Compound, Space group, Theory, Remark, Result, observed
AlNiTa, "Cmcm, No. 63", r²SCAN, the magnetic order is undecided, largest atomic moment 0.29 μB; magnetisation 0.00 T; size of the spin polarisation at Fermi level 0.0 %; lead of parallel spins over the best other order -3 meV per magnetic atom, -
MoKrI3, Pmma, r2SCAN+rVV10, -, largest atomic moment 2.12 μB; magnetisation 0.00 T; lead of parallel spins over the best other order -178 meV per magnetic atom, -
MnHfO3, Pna21, r2SCAN+U, -, largest atomic moment 4.20 μB; magnetisation 0.00 T; lead of parallel spins over the best other order -15 meV per magnetic atom, -
Be2Co8Fe3Si3, "Pm-3m, No. 221", r²SCAN, -, largest atomic moment 2.88 μB; magnetisation 1.13 T; size of the spin polarisation at Fermi level 96 %; lead of parallel spins over the best other order 129 meV per magnetic atom, -
CoCs2Mn2Se4, "C222, No. 21", PBE, -, largest atomic moment 3.88 μB; magnetisation 0.00 T, -
As2F7La3Mn2, "Amm2, No. 38", r2SCAN+U, -, largest atomic moment 4.26 μB; magnetisation 0.00 T; lead of parallel spins over the best other order -284 meV per magnetic atom, -
CuHfLi2O4, "I-4m2, No. 119", r²SCAN, -, largest atomic moment 0.53 μB; magnetisation 0.00 T; lead of parallel spins over the best other order -81 meV per magnetic atom, -
Rb2TcOBr4, P4/mmm, r2SCAN+rVV10, -, largest atomic moment 1.37 μB; magnetisation 0.00 T; lead of parallel spins over the best other order -202 meV per magnetic atom, -
cubic rubidium nickel trifluoride, -, r2SCAN+U, -, largest atomic moment 1.75 μB; magnetisation 0.00 T; lead of parallel spins over the best other order -63 meV per magnetic atom, RbNiF3 (P63/mmc): saturation magnetisation 0.125 T
FLiO2V, "Cc, No. 9", r2SCAN+rVV10, -, largest atomic moment 0.79 μB; magnetisation 0.25 T; size of the spin polarisation at Fermi level 100 %; lead of parallel spins over the best other order 15 meV per magnetic atom, -
Hf2MnO6Sr, "R3, No. 146", r2SCAN+U, -, largest atomic moment 4.29 μB; magnetisation 0.00 T; lead of parallel spins over the best other order -4 meV per magnetic atom, -
Nb2Ni3Si, "P6_3/mmc, No. 194", PBE, -, largest atomic moment 0.22 μB; magnetisation 0.15 T; size of the spin polarisation at Fermi level 1 %; lead of parallel spins over the best other order 1 meV per magnetic atom, -
yttrium iron garnet (Y3Fe5O12), "C2, No. 5", r2SCAN+U, the magnetic order is undecided, largest atomic moment 3.90 μB; magnetisation 0.23 T; lead of parallel spins over the best other order -168 meV per magnetic atom, "Y3Fe5O12 (garnet, Ia-3d): ordered moment 3.75 μB (for Fe, octahedral (a) site, polarized neutron diffraction), saturation magnetisation 0.175 T (293 K)"
Ga2MnNi2Ti, "P6_3/mmc, No. 194", r²SCAN, -, largest atomic moment 3.37 μB; magnetisation 0.36 T; size of the spin polarisation at Fermi level 3 %; lead of parallel spins over the best other order 17 meV per magnetic atom, -
Be2FeNi, "P4/mmm, No. 123", r²SCAN, -, largest atomic moment 2.37 μB; magnetisation 0.68 T; size of the spin polarisation at Fermi level 39 %; lead of parallel spins over the best other order 35 meV per magnetic atom, -
inverse spinel nickel thioindate, "Imma, No. 74", r²SCAN, -, largest atomic moment 1.43 μB; magnetisation 0.00 T; lead of parallel spins over the best other order -34 meV per magnetic atom, -
Cu2MnS4Si, "Pmn2_1, No. 31", PBE, -, largest atomic moment 3.98 μB; magnetisation 0.00 T; lead of parallel spins over the best other order -12 meV per magnetic atom, "ordered moment 4.1 μB (for Mn, 2 K, neutron powder diffraction)"
CrCsF3, "P4/mbm, No. 127", PBE, -, largest atomic moment 2.97 μB; magnetisation 0.00 T; lead of parallel spins over the best other order -18 meV per magnetic atom, -
K2AgFeCl6, P21/c, r2SCAN+U+rVV10, -, largest atomic moment 4.02 μB; magnetisation 0.00 T; lead of parallel spins over the best other order -29 meV per magnetic atom, -
rhombohedral La2NiMnO6, R-3, PBE, -, largest atomic moment 2.55 μB; magnetisation 0.49 T; lead of parallel spins over the best other order 14 meV per magnetic atom, "La2NiMnO6 (P21/c): saturation moment per atom 0.439 μB (polycrystal, 5 K, magnetization up to 5 T); La2NiMnO6 (double perovskite): ordered moment 3 μB (ceramic, for Mn, neutron diffraction)"
Cr6Cs4S7, "P-6m2, No. 187", r2SCAN+rVV10, -, largest atomic moment 3.05 μB; magnetisation 0.00 T; lead of parallel spins over the best other order -355 meV per magnetic atom, -
H4MgTi, "P4/mmm, No. 123", r²SCAN, -, largest atomic moment 0.82 μB; magnetisation 0.00 T; size of the spin polarisation at Fermi level 0.0 %; lead of parallel spins over the best other order -111 meV per magnetic atom, -
trirutile manganese(II) antimonate, -, PBE+U, -, largest atomic moment 4.19 μB; magnetisation 0.00 T; size of the spin polarisation at Fermi level 0.0 %; lead of parallel spins over the best other order -6 meV per magnetic atom, "MnSb2O6 (P321): ordered moment 4.12 μB (for Mn, 6 K, neutron powder diffraction); MnSb2O6 (trigonal chiral layered, P321): saturation moment per atom 0.5444 μB (powder, in a saturating field, 2.4 K, pulsed-field magnetisation)"
La2Mn3P4, "Ibam, No. 72", r²SCAN, -, largest atomic moment 3.58 μB; magnetisation 0.00 T; size of the spin polarisation at Fermi level 0.0 %; lead of parallel spins over the best other order -292 meV per magnetic atom, -
dipotassium hexachlororhenate (K2ReCl6), "P4/mmm, No. 123", HSE06, -, largest atomic moment 1.98 μB; magnetisation 0.14 T; lead of parallel spins over the best other order 22 meV per magnetic atom, "K2ReCl6 (Fm-3m): ordered moment 2.6 μB (for Re, 4.2 K)"
CoSi2O5, Cccm, r2SCAN+U, the magnetic order is undecided, largest atomic moment 2.52 μB; magnetisation 0.21 T; lead of parallel spins over the best other order 0.0 meV per magnetic atom, -
Cl2I4IrTc, "C2/m, No. 12", r2SCAN+rVV10, -, largest atomic moment 1.37 μB; magnetisation 0.00 T; lead of parallel spins over the best other order -5 meV per magnetic atom, -
Br12Co3Mo2, "P31m, No. 157", r2SCAN+U+rVV10, -, largest atomic moment 2.67 μB; magnetisation 0.23 T; lead of parallel spins over the best other order -4 meV per magnetic atom, -
manganese monotelluride (MnTe), "P4/nmm, No. 129", r2SCAN+rVV10, -, largest atomic moment 4.19 μB; magnetisation 0.00 T; lead of parallel spins over the best other order -340.2 meV per magnetic atom, "MnTe (NiAs type, P63/mmc): ordered moment 5 μB (for Mn)"
Ca2Fe2NaO5, "C2, No. 5", r2SCAN+U, -, largest atomic moment 4.03 μB; magnetisation 0.00 T; lead of parallel spins over the best other order -3.2 meV per magnetic atom, -
GdPdSn, "Pnma, No. 62", r²SCAN, -, largest atomic moment 7.12 μB; magnetisation 0.00 T; size of the spin polarisation at Fermi level 0.0 %; lead of parallel spins over the best other order -9 meV per magnetic atom, -
As4Ba2Mn3, "P2_1/m, No. 11", r²SCAN, -, largest atomic moment 3.96 μB; magnetisation 0.00 T; lead of parallel spins over the best other order -434 meV per magnetic atom, -